NaTbW2O8 in P1 by r2SCAN -> static εr 12.6
BiPSeS3 in P-1 by r2SCAN+D4 -> static εr 20.3
Sn2TeI2 in R-3m by r2SCAN+rVV10 -> static εr 91.5
CsLuO2 in P6_3/mmc by r2SCAN -> static εr 16.8
AgNbO3 in Pmc2_1 by r2SCAN -> static εr 60.9 [experimental value: AgNbO3 (Pbcm): static permittivity 120 (powder, dielectric measurement at 1 MHz)]
β-ZnMoO4 by r2SCAN+D4 -> static εr 19.4 [experimental value: ZnMoO4 (P-1): static permittivity 8.67 (ceramic, microwave frequency)]
TlPO3 in P-42_1c by r2SCAN+rVV10 -> static εr 16.3
Hg(SCN)Cl in Pnma by r2SCAN+rVV10 -> static εr 9.6
NaZnP in P4/nmm by r2SCAN+rVV10 -> static εr 15.2
Ca2AlVO6 in R-3 by r2SCAN -> static εr 48.3
Rb2Zn2TeS4 in C2/m by r2SCAN+rVV10 -> static εr 15.8
NaLiY2O4 in C2 by r2SCAN -> static εr 22.2
α-RbN3 in I4/mcm by r2SCAN+rVV10 -> static εr 4.9
K2SiH6 in P63mc by r2SCAN -> static εr 6.3
SrO2 in I4/mmm by r2SCAN -> static εr 12.3
PbBi2S4 in R-3m by PBEsol -> static εr 57.8
MoB2O6 in Cm by r2SCAN+rVV10 -> static εr 6.1
matlockite PbClF by r2SCAN -> static εr 44.8
NaNbO3 in R3m by r2SCAN -> static εr 57.0 [experimental value: NaNbO3 (Pbcm): static permittivity 260 (298 K, at 1 kHz)]
BiSeCl in Pnma by r2SCAN+rVV10 -> static εr 26.0
Rb2Th2P3F in R-3m by r2SCAN -> static εr 18.2
ScCuAsBr in P-3m1 by r2SCAN -> static εr 15.9
Rb2LiGaF6 in Fm-3m by r2SCAN -> static εr 9.0
Li2SrMgSb2 in P-3m1 by r2SCAN -> static εr 20.7